{"compound": "tetragonal TaIrGe", "space_group": "P4̄2m", "method": "hybrid DFT (HSE06)", "electronic density of states near the Fermi level (within about 0.4 eV) [states/eV per atom]": 0.077}
{"compound": "Al9In3N2", "space_group": "P-3m1", "method": "PET-MAD-S 1.6 (machine-learned potential)", "frequency of the lowest Γ-point optical mode (negative values denote imaginary frequencies) [cm^-1]": -163.0}
{"compound": "CrPt", "space_group": "P4/mmm", "method": "DFT (LDA)", "electronic density of states near the Fermi level (within about 0.4 eV) [states/eV per atom]": 1.032, "largest on-site spin moment [μB]": 1.570, "experiment": "CrPt (CuAu (L1_0) type, P4/mmm): ordered moment 2.24 μB (for Cr, 298 K, neutron diffraction)"}
{"compound": "orthorhombic CuHS", "space_group": "Aem2", "method": "rev-vdW-DF2", "me* [m₀]": 0.26}
{"compound": "tetragonal Ti₂CrPt₉", "space_group": "P4/mmm", "system": "-3% (110) biaxial strain", "method": "TM", "net magnetic moment μ [Bohr magnetons per atom]": 0.27}
{"compound": "tetragonal USbTe", "space_group": "I4/mmm", "method": "PET-OMat-S (machine-learned potential)", "modulus of rigidity (Hill average) [GPa]": 29.28, "E_Hill [GPa]": 75.47, "C11 [GPa]": 90.55, "C12 [GPa]": 65.21, "C13 [GPa]": 36.27, "C33 [GPa]": 85.65}
{"compound": "tetragonal Co₃Rh₅", "space_group": "P4/mmm", "method": "PBEsol+DMFT", "max. long-lived d moment (PM state) [μB]": 0.795, "maximum equal-time d-shell moment [μB]": 1.685, "m*/m_band": 1.822}
{"compound": "tetragonal Co₅Al₄Sn", "space_group": "P4/mmm", "method": "DFT (PBEsol)", "average volume per atom [Å³ per atom]": 11.9}
{"compound": "In3Ga3P2As4", "space_group": "P3m1", "system": "+1.6% biaxial strain in the (11-20) plane", "method": "PET-OMAD-S (machine-learned potential)", "strain energy [meV atom⁻¹]": 4.738, "average in-plane stress (tensile positive) [GPa]": 1.906}
{"compound": "SbGa2NAs2", "space_group": "Imm2", "method": "DFT (r2SCAN)", "average volume per atom [Å³ per atom]": 20.8}
{"compound": "tetragonal ordered HfIrCoIn₀.₅Ga₀.₅", "space_group": "P4̄m2", "system": "+1% (001) biaxial strain", "method": "DFT (r2SCAN)", "lattice parameter a [Å]": 4.619, "c-axis lattice parameter [Å]": 5.883, "density ρ [g cm⁻³]": 13.81, "⟨dNN⟩ [Å]": 2.707, "minimum distance from Ir to its nearest neighbors [Å]": 2.724, "longest Ir bond length in the first coordination shell [Å]": 3.269}
{"compound": "tetragonal SrPd₂Si₂", "space_group": "P4/nmm", "method": "r²SCAN+D3(BJ)-ATM", "theoretical electronic band gap [eV]": 0.00}
{"compound": "trigonal In₂CAt₂", "space_group": "P3̄m1", "method": "rev-vdW-DF2", "average volume per atom [Å³ per atom]": 26.6}
{"compound": "orthorhombic Fe₄CoNi₂", "space_group": "Fmm2", "method": "N12", "theoretical electronic band gap [eV]": 0.00}
{"compound": "NbSTe", "space_group": "F-43m", "method": "SevenNet-0 (machine-learned potential)", "remark": "doubtful: the cell is unstable against strain in DFT", "modulus of rigidity (Hill average) [GPa]": 8.43, "E_Hill [GPa]": 23.47, "C11 [GPa]": 47.75, "C12 [GPa]": 30.42, "C44 [GPa]": 8.28, "VRH Poisson's ratio": 0.392}
{"compound": "triclinic C₆H₁₆CoN₁₀O₈", "space_group": "P1̄", "system": "+3.6% equibiaxial strain in (001), other strain components zero", "method": "r²SCAN0", "largest on-site spin moment [μB]": 2.801}
{"compound": "C10H20MgO12", "space_group": "P-1", "system": "at 0.5 GPa", "method": "optB88-vdW", "remark": "doubtful", "orientationally averaged effective hole mass (harmonic average) [m₀]": 4.223}
{"compound": "Bi6O8Se", "space_group": "R-3", "method": "evGW0@r²SCAN", "theoretical electronic band gap [eV]": 2.80}
{"compound": "tetragonal Tl₂MnSnTe₄", "space_group": "I4̄2m", "method": "MACE-MPA-0 (machine-learned potential)", "modulus of rigidity (Hill average) [GPa]": 8.85, "E_Hill [GPa]": 23.21, "VRH Poisson's ratio": 0.312, "polycrystalline P-wave velocity [km s⁻¹]": 2.212, "aggregate shear-wave velocity VS [km s⁻¹]": 1.157, "θD from the mean sound velocity [K]": 118.6}
{"compound": "monoclinic SiAsS₃", "space_group": "C2/m", "method": "DFT (LDA)", "ΔHf [eV/atom]": -0.47}
{"compound": "tetragonal TaV₆", "space_group": "I4/mmm", "system": "constrained to the TaNb₆ lattice", "method": "hybrid DFT (HSE06)", "electronic density of states near the Fermi level (within about 0.2 eV) [states/eV per atom]": 1.415}
{"compound": "tetragonal Ba₂ScBiO₆", "space_group": "P4/mmm", "system": "P4/mmm ordering, 33% unlike pairs", "method": "DFT (r2SCAN)", "average volume per atom [Å³ per atom]": 15.0}
{"compound": "HfFe2", "space_group": "Fd-3m", "method": "DFT (PBEsol)", "average volume per atom [Å³ per atom]": 13.5}
{"compound": "tetragonal In", "space_group": "I4/mmm", "method": "DFT (r2SCAN)", "average volume per atom [Å³ per atom]": 26.3, "experiment": "volume 25.49 Å³/atom (diffraction)"}
{"compound": "cubic ZnLi₇", "space_group": "Fm3̄m", "method": "BEEF-vdW", "average volume per atom [Å³ per atom]": 17.7}
{"compound": "tetragonal MgMnCoPt", "space_group": "P4̄2m", "system": "+2% (100) biaxial strain", "method": "MACE-MPA-0 (machine-learned potential)", "average volume per atom [Å³ per atom]": 14.2}
{"compound": "cubic AuIn₂", "space_group": "Fm3̄m", "system": "uniaxially strained by +1.5% along [111]", "method": "DFT (r2SCAN)", "lattice parameter a [Å]": 6.582, "density ρ [g cm⁻³]": 9.941, "⟨dNN⟩ [Å]": 2.845, "minimum distance from In to its nearest neighbors [Å]": 2.845, "longest In bond length in the first coordination shell [Å]": 2.866, "mean transverse normal strain [%]": -0.614, "experiment": "unstrained AuIn2 (Fm-3m): density 10.3 g/cm³; unstrained AuIn2 (fluorite, Fm-3m): a = 6.502 Å"}
{"compound": "trigonal Zr₄Si₂CN", "space_group": "P3̄m1", "method": "DFT (LDA)", "electronic density of states near the Fermi level (within about 0.2 eV) [states/eV per atom]": 0.353}
{"compound": "cubic KTaN₂", "space_group": "Fd3̄m", "method": "DD-r²SCANH", "theoretical electronic band gap [eV]": 2.85, "experiment": "KTaN2 (Pbca): band gap 2.5 eV (powder, diffuse reflectance)"}
{"compound": "rhombohedral Mo₂CrMn₃", "space_group": "R3̄m", "method": "DFT (r2SCAN)", "frequency of the lowest Γ-point optical mode (negative values denote imaginary frequencies) [cm^-1]": 136.1}
{"compound": "trigonal NaLi₂IrH₆", "space_group": "P3̄m1", "method": "SG4", "frequency of the lowest Γ-point optical mode (negative values denote imaginary frequencies) [cm^-1]": -316.6, "⟨ε∞⟩": 3.129, "orientationally averaged refractive index in the long-wavelength limit": 1.769, "linear birefringence (e-ray index minus o-ray index)": -0.213}
{"compound": "tetragonal Mn₇NiN₂", "space_group": "P4/mmm", "method": "PBEsol+DMFT", "max. long-lived d moment (PM state) [μB]": 2.958, "maximum equal-time d-shell moment [μB]": 3.263}